When the (110) surface of zinc-blende GaP (F-43m) (11.5 Å film) is calculated with MS2, the conduction band minimum below the vacuum level is 4.3 eV. As measured, it has an electron affinity of 3.74 eV ((110) face, photoemission ionisation energy less the band gap).

When a neutral Pd vacancy in trigonal palladium monoselenide (PdSe) (P-3m1) (36-atom cell) is calculated with r2SCAN meta-GGA, the density of states within about 0.4 eV of the Fermi energy is 0.549 states/eV per atom.